compound & symmetry & system & method & remark & result & lab value \\
\hline
cubic TiAgGa$_{2}$ & Fm$\bar{3}$m, cubic & - & PET-OMat-S (machine-learned potential) & - & v$_{L}$ (polycrystal) 3.871 km/s; polycrystalline transverse sound velocity 1.496 km/s; Θ$_{D}$ (elastic) 197.3 K & - \\
rock-salt VN & - & - & GFN1-xTB (tight binding) & - & incompressibility 163 GPa & VN (Fm-3m): bulk modulus = 268 GPa (single crystal, film, Voigt-Reuss-Hill average of measured single-crystal elastic constants) \\
AgInCl4 & C2/m & - & LDA & - & electron effective mass m* 0.40 m_0 & - \\
tetragonal ordered InAs$_{0.5}$P$_{0.5}$ & P$\bar{4}$m2, tetragonal & - & GFN1-xTB (tight binding) & - & min. optical phonon freq. at Γ (imag. as negative) 33.30 1/cm & - \\
MgCdZn2O4 & Pmm2 & -1% biaxial strain in the (100) plane & LDA & - & theoretical smallest direct gap 0.809 eV & - \\
orthorhombic ordered W$_{0.6}$Mo$_{0.4}$Si$_{2}$ & Fmmm, orthorhombic & - & GGA-PBEsol & - & average volume per atom 13 Å^3/atom & - \\
CdSnSi2O6 & C2/c & +2.4% biaxial strain in the (001) plane & r²SCAN & doubtful & reciprocal of the direction-averaged inverse hole effective mass 1.609 m_0 & - \\
hexagonal ordered Ge$_{1.5}$Sn$_{1.5}$N$_{4}$ & P$\bar{6}$, hexagonal & - & PET-OMat-S (machine-learned potential) & - & formation energy per atom 0.1 eV per atom & - \\
tetragonal ZrGeO$_{4}$ & I$\bar{4}$m2, tetragonal & - & r²SCAN & - & theoretical smallest direct gap 4.075 eV & - \\
GeC & P63/mmc & at 1.5 GPa & PBE0 & - & theoretical VBM–CBM gap 1.4 eV & - \\
trigonal Ga$_{2}$AlN$_{3}$ & P3m1, trigonal & - & SevenNet-0 (machine-learned potential) & - & VRH shear modulus G 92.06 GPa; polycrystalline Young's modulus (Hill) 237.4 GPa; C$_{11}$ 344.7 GPa; C$_{12}$ 127.5 GPa; C$_{13}$ 94.41 GPa; C$_{33}$ 367.2 GPa & - \\
orthorhombic ordered Si$_{0.5}$Ge$_{0.5}$ & Pmma, orthorhombic & ε = +3.6% along [001], all other strain components zero & GGA-PBE & - & mean nearest-neighbour distance 2.433 Å; shortest center-to-vertex distance in the Ge coordination polyhedron 2.453 Å; largest Ge–ligand distance in the first coordination shell 2.497 Å & - \\